Calculated properties

Formula & Space group & System & expt. & Method & Remark & Work function [eV] \\
\hline
TiS2 & P-3m1 & sheet, 1 layer & - & LDA & doubtful & 6.0 \\
Sc2Pt3Si2 & - & (010) surface slab, about 9 Å thick, with hafnium in place of the outermost scandium & - & PBE & - & 4.2 \\
rhombohedral Ti2CN & R-3m, #166 & (11-20) surface, 4.5 Å thick film & - & LDA & - & 3.9 \\
tetragonal LaGeSn & I-4m2, #119 & (100) surface, 6.5 Å thick film & - & r2SCAN & - & 3.2 \\
rhombohedral FeCoSi4 & R-3m, #166 & (11-20) surface, 7.6 Å thick film & - & PBEsol & doubtful & 4.9 \\
rutile vanadium dioxide & P4_2/mnm, #136 & (100) surface, 11.3 Å thick film & VO2 (P21/c): work function = 4.81 eV & r2SCAN & - & 5.7 \\
SnPtTe4 & Imma & (110) surface, 8.5 Å film & - & PBEsol & - & 4.8 \\
TaS2 & - & In substituting for Ta in a sheet, 25% In & - & LDA & doubtful: differences from other cells or methods may come from unequal k-meshes, smearings or other settings & 5.4 \\
monoclinic TiIrO4 & P2_1/c, #14 & (010) surface, 9.7 Å thick film & - & PBEsol & - & 6.2 \\
HfNi & - & (001) surface slab, about 10 Å thick, with titanium in place of the outermost hafnium & - & PBE & - & 4.1 \\
tetragonal CuIn2PS2 & I-4m2, #119 & (100) surface, 6.0 Å thick film & - & PBE & doubtful & 4.5 \\
tetragonal Co3Ag & I4/mmm, #139 & (100) surface, 3.7 Å thick film & - & PBE & - & 4.5 \\
calcium monosilicide & - & (001) surface slab, about 8 Å thick, with lanthanum in place of the outermost calcium & - & PBEsol & - & 2.3 \\
rhombohedral GeSb2Se4 & R3m, #160 & 2D form, layer count 2 & - & rev-vdW-DF2 & doubtful & 4.7 \\
rhombohedral Ta2BP & R-3m, #166 & (11-20) surface, 10.0 Å thick film & - & PBE & - & 4.4 \\
TaW & - & (010) surface slab, around 9 Å thick, {110} surface in the parent cubic setting & - & PBEsol & - & 4.9 \\
monoclinic VSnS3Se & P2_1/m, #11 & 2D form, thickness 1 layer & - & PBE+D3(BJ) & doubtful & 5.6 \\
hexagonal niobium diselenide & P6_3/mmc, #194 & 2D form, layer count 5 & NbSe2 (P63/mmc): work function = 5.9 eV & r2SCAN & - & 5.8 \\
cubic Mg2AuCd & Fm-3m, #225 & (110) surface, 9.4 Å thick film & - & RPBE & - & 3.9 \\
trigonal Ru2Ni & P-3m1, #164 & (11-20) surface, 5.3 Å thick film & - & PBE & - & 4.5 \\
trigonal InAlCO & P3m1, #156 & (11-20) surface, 6.8 Å thick film & - & PBE & doubtful & 4.6 \\
RuCoAl & I4mm & (100) surface, 5.7 Å film & - & PBEsol & - & 4.7 \\
trigonal TiWC & P3m1, #156 & (11-20) surface, 6.0 Å thick film & - & LDA & - & 3.5 \\
rhombohedral TiTa3C3 & R3m, #160 & (11-20) surface, 4.6 Å thick film & - & PBE & - & 3.6 \\
monoclinic IrPtGeSi & P2_1/m, #11 & (010) surface, 7.2 Å thick film & - & LDA & - & 4.9 \\
hexagonal AlCu & P-6m2, #187 & (11-20) surface, 11.0 Å thick film & - & PBEsol & - & 4.1 \\
L10 NiFe & P4/mmm & (110) surface, 8.8 Å film & - & PBEsol & - & 4.7 \\
CrSi2-type niobium digermanide & - & (0001) surface, 6.8 Å thick film & - & PBE & - & 4.2 \\
alpha-calcium digermanide & - & (11-20) surface, 4.0 Å thick film & - & PBE & - & 3.3 \\
hexagonal CoAg & P-6m2, #187 & (11-20) surface, 5.3 Å thick film & - & PBEsol & - & 4.4 \\
Ni2Si & Pnma & (100) surface, 9.8 Å film & Ni2Si (Pnma): work function = 4.9 eV & PBEsol & - & 4.7 \\
orthorhombic platinum silicide & Pnma, #62 & (100) surface, 11.2 Å thick film & PtSi (Pnma): work function = 4.97 eV & PBEsol & - & 5.0 \\